Calculated properties

Calculations on Cu$_5$Sr (F$\bar{4}$3m, cubic) with r2SCAN yield a ΔH$_f$ of 0.09 eV atom⁻¹.
With rVV10, we obtain for MoNbSeTe$_3$ (P3m1, trigonal) a ΔH$_f$ of -0.38 eV atom⁻¹.
With BEEF-vdW, we obtain for AsBi$_2$Sb$_5$Ti$_4$ (Amm2, orthorhombic) a computed E$_g$ of 0.00 eV.
With evGW0@r²SCAN, we obtain for BiBrCaMg (R$\bar{3}$m, rhombohedral) a computed E$_g$ of 2.30 eV.
Calculations on SrHfO3 (Cmcm) (+3% biaxial strain in the (001) plane, other dimensions held) with HSE06 yield a computed E$_g$ of 4.60 eV. Experimentally, unstrained SrHfO3 (cubic perovskite, Pm-3m) has a band gap of 6.1 eV.
Calculations on BaI$_6$Rb$_2$Sn (R3, rhombohedral) with r2SCAN yield a ΔH$_f$ of -1.59 eV atom⁻¹.
With HSE06, we obtain for GaAl2NP2 (P3m1) (-0.5% biaxial strain in the (0001) plane) (remark: doubtful: the cell may not be fully relaxed) a computed min. direct gap of 0.832 eV.
With GAM, we obtain for RuSn$_2$ (I4/mcm, tetragonal) an atomic volume of 19.7 Å³/atom. In experiments on RuSn2 (I4/mcm), the volume is 19.37 Å³/atom (diffraction).
With PBEsol+SOC, we obtain for BeMg$_3$S$_2$SeTe (Cm, monoclinic) (+1.6% uniaxial deformation along [010], cell otherwise fixed) a computed min. direct gap of 2.255 eV.
With LDA, we obtain for CdHg$_3$MgS$_5$ (R3m, rhombohedral) (remark: doubtful: it includes the strain energy of another functional's geometry) a ΔH$_f$ of -0.57 eV atom⁻¹.
With PBEsol, we obtain for Cu$_2$Nb (I4/mmm, tetragonal) an atomic volume of 13.4 Å³/atom.
With HSE06, we obtain for LaPbS2Cl (P21/m) an atomic volume of 34.5 Å³/atom.
With OFR2, we obtain for Ba$_2$CdGa$_6$Mg (C222, orthorhombic) a ΔH$_f$ of -0.44 eV atom⁻¹.
Calculations on Zr2AgCd (P4/mmm) with rev-vdW-DF2 yield a softest optical mode frequency at q = 0 (negative if unstable) of 90.69 cm^-1.
With LDA, we obtain for Ag$_2$F$_5$In (Immm, orthorhombic) an atomic volume of 13.9 Å³/atom.
With HSE06, we obtain for Sr2CN2F2 (P-3m1) (+1% uniaxial strain along [1-100], other dimensions held) a computed min. direct gap of 4.923 eV, an elastic strain energy of 0.499 meV/atom and a uniaxial normal stress (compression negative) of 0.938 GPa.